DFT results

Formula	Space group	Case	Functional	Remark	Result	experimental value
Co5Pd	R32, no. 155	-	DFT-LDA	doubtful: it includes the strain energy of another functional's geometry	formation energy from the elements 0.07 eV atom⁻¹	-
LaBiAl2O6	P4/mmm, no. 123	-	SevenNet-l3i5+D3(BJ) (machine-learned potential)	-	lowest ω_opt(Γ) (< 0 if imaginary) -122.4 1/cm	-
PbGa2O4	Cc	+1.5% biaxial strain in the (001) plane, other dimensions held	DFT-LDA	-	ΔE vs. the undeformed cell 3.541 meV per atom; avg. in-plane stress (+ = tension) 2.483 GPa	-
ZrTiO4	I-4m2	-0.8% biaxial strain in the (001) plane	rigid-ion Morse (force field)	-	volume 12.8 Å^3/atom	-
NbMo2ReS8	P-6m2, no. 187	-	vdW-DF-cx	-	density of states N(E) averaged over approximately EF ± 0.4 eV 0.404 states/eV per atom; spin polarisation near the Fermi level 7.45 %; max. atomic spin moment ms 0.321 μB	-
HfWCo	Fmmm, no. 69	+1.5% equibiaxial strain in (100)	DFT (PBEsol)	-	unit-cell parameter a 4.852 Å; b-axis lattice constant 8.679 Å; c 8.768 Å; calculated density 15.16 g/cm³; mean NN distance 2.552 Å; shortest Co nearest-neighbour distance 2.426 Å	-
MoCrO6	Amm2, no. 38	-0.75% equibiaxial strain in (001)	MACE-MPA-0 (machine-learned potential)	doubtful: it relaxed to a cell whose proportions differ from the given one's by over 8%	volume 15.9 Å^3/atom	-
InCu3O2	Pmma, no. 51	-	DFT (PBE)	-	unit-cell parameter a 7.040 Å; b-axis lattice constant 5.880 Å; c 4.691 Å; calculated density 5.772 g/cm³; mean NN distance 1.955 Å	-
Ti3MoN2	Imm2, no. 44	(100) biaxial strain, ε∥ = -3%, ε⊥ = 0	DFT (PBEsol)	doubtful: the average over energy may be far from the value at the Fermi level itself, and can even change the other way	density of states N(E) averaged over approximately EF ± 0.2 eV 0.640 states/eV per atom	-
ordered GaP0.2As0.8	I-4, no. 82	-1.5% equibiaxial strain in (001)	GFN1-xTB (tight binding)	-	volume 23.3 Å^3/atom	-
Al	Fm-3m	-	DFT (PBEsol)	-	volume 16.1 Å^3/atom	volume = 16.41 Å³/atom (diffraction)
Li2TaNbO6	P4/m	-	PET-OMAD-S (machine-learned potential)	-	lowest ω_opt(Γ) (< 0 if imaginary) -179.3 1/cm	-